DFT results

- RbInBiH (space group #156): optB88-vdW lowest q = 0 optical phonon frequency ν_opt (minus sign if imaginary) 62.46 cm⁻¹
- Co2Pd2Ni3 (space group #44): EAM (force field) lowest q = 0 optical phonon frequency ν_opt (minus sign if imaginary) 58.70 cm⁻¹
- CoPtAl6 (space group #187): EAM (force field) lowest q = 0 optical phonon frequency ν_opt (minus sign if imaginary) -27.13 cm⁻¹
- SiO2 (space group Ia-3d), +1.5% biaxial strain in the (111) plane, other dimensions held: r2SCAN lowest q = 0 optical phonon frequency ν_opt (minus sign if imaginary) 51.84 cm⁻¹
- MnCoSe2 (space group P-4m2): r2SCAN+rVV10 (remark: doubtful: it relaxed to a cell whose proportions differ from the given one's by over 8%) lowest q = 0 optical phonon frequency ν_opt (minus sign if imaginary) -596.4 cm⁻¹
- ordered Cd0.8Mg0.2Se (space group #82): MACE-MPA-0 (machine-learned potential) lowest q = 0 optical phonon frequency ν_opt (minus sign if imaginary) 45.47 cm⁻¹
- SbTeO (space group #139): PBEsol lowest q = 0 optical phonon frequency ν_opt (minus sign if imaginary) -78.25 cm⁻¹
- AlTiPt6 (space group #123): PET-MAD-S 1.6 (machine-learned potential) lowest q = 0 optical phonon frequency ν_opt (minus sign if imaginary) 73.52 cm⁻¹
- Zr4PdNi (space group I422): EAM (force field) lowest q = 0 optical phonon frequency ν_opt (minus sign if imaginary) 75.66 cm⁻¹
- ScPtCuAl (space group #216): PET-OMat-S (machine-learned potential) lowest q = 0 optical phonon frequency ν_opt (minus sign if imaginary) 79.64 cm⁻¹
- rutile GeO2, +1% uniaxial strain along [100], other dimensions held: PBEsol lowest q = 0 optical phonon frequency ν_opt (minus sign if imaginary) 155.2 cm⁻¹, orientationally averaged electronic relative permittivity εr,∞ 4.451, mean long-wavelength refractive index 2.110; vs observed: unstrained GeO2 (P42/mnm): electronic permittivity = 4.4 (along c); unstrained GeO2 (tetragonal, rutile, P42/mnm): refractive index = 2.05
- MgCu2SiSSe3 (space group #8): PBEsol lowest q = 0 optical phonon frequency ν_opt (minus sign if imaginary) 57.25 cm⁻¹
- VRe8 (space group I4/mmm): PET-OMat-S (machine-learned potential) lowest q = 0 optical phonon frequency ν_opt (minus sign if imaginary) -107.6 cm⁻¹
- Sr4CaHg (space group #123): PBEsol lowest q = 0 optical phonon frequency ν_opt (minus sign if imaginary) 33.63 cm⁻¹
- C2H9N11O8 (space group #15), at 2 GPa: PET-OMAD-S+D3(BJ) (machine-learned potential) lowest q = 0 optical phonon frequency ν_opt (minus sign if imaginary) 58.00 cm⁻¹
- Mo3Co4Ni5 (space group #123): MACE-MPA-0 (machine-learned potential) lowest q = 0 optical phonon frequency ν_opt (minus sign if imaginary) 85.42 cm⁻¹
- TiAg6Al (space group #25): PET-OMat-S (machine-learned potential) lowest q = 0 optical phonon frequency ν_opt (minus sign if imaginary) 58.03 cm⁻¹
- GeC (space group P63/mmc): r2SCAN+rVV10 lowest q = 0 optical phonon frequency ν_opt (minus sign if imaginary) 51.83 cm⁻¹
- Cd4HgS3Te2 (space group #8): MACE-MPA-0 (machine-learned potential) lowest q = 0 optical phonon frequency ν_opt (minus sign if imaginary) 27.76 cm⁻¹
- KPbTa2O6 (space group Fm-3m): MACE-MPA-0 (machine-learned potential) lowest q = 0 optical phonon frequency ν_opt (minus sign if imaginary) 35.58 cm⁻¹
- Pd2CuSn (space group P4/mmm), on the lattice of Pd2AgSn: HSE06 lowest q = 0 optical phonon frequency ν_opt (minus sign if imaginary) 57.31 cm⁻¹
- NaSr2Fe2N3 (space group #9): PET-OMat-S (machine-learned potential) lowest q = 0 optical phonon frequency ν_opt (minus sign if imaginary) 81.22 cm⁻¹
- HfMo2 (space group #227): HSE06 lowest q = 0 optical phonon frequency ν_opt (minus sign if imaginary) 146.2 cm⁻¹
- GdCo2Ge2 (space group #139), on the lattice of NpCo2Ge2: PET-OMat-S (machine-learned potential) lowest q = 0 optical phonon frequency ν_opt (minus sign if imaginary) 118.0 cm⁻¹
- InAl3P2Sb2 (space group Cmm2): MACE-MPA-0 (machine-learned potential) lowest q = 0 optical phonon frequency ν_opt (minus sign if imaginary) 66.24 cm⁻¹
- LaAuPb (space group #186), +2.25% shear strain between [1-100] and [0001]: r2SCAN lowest q = 0 optical phonon frequency ν_opt (minus sign if imaginary) 51.65 cm⁻¹
- HfZrC2 (space group P4/mmm): PET-MAD-S 1.6 (machine-learned potential) lowest q = 0 optical phonon frequency ν_opt (minus sign if imaginary) 165.0 cm⁻¹
- Pd4SnSb (space group #99): r2SCAN lowest q = 0 optical phonon frequency ν_opt (minus sign if imaginary) 52.80 cm⁻¹
- ZrAg3S4 (space group #215): PET-OMat-S (machine-learned potential) lowest q = 0 optical phonon frequency ν_opt (minus sign if imaginary) 44.30 cm⁻¹
- MnCo4Ga3 (space group P4/mmm): PET-OMat-S (machine-learned potential) lowest q = 0 optical phonon frequency ν_opt (minus sign if imaginary) 95.57 cm⁻¹
- Sc2MoO6 (space group #121): PET-OMat-S (machine-learned potential) lowest q = 0 optical phonon frequency ν_opt (minus sign if imaginary) 96.92 cm⁻¹
- Ru3Ni2Co2 (space group #12): MACE-MPA-0 (machine-learned potential) lowest q = 0 optical phonon frequency ν_opt (minus sign if imaginary) 115.7 cm⁻¹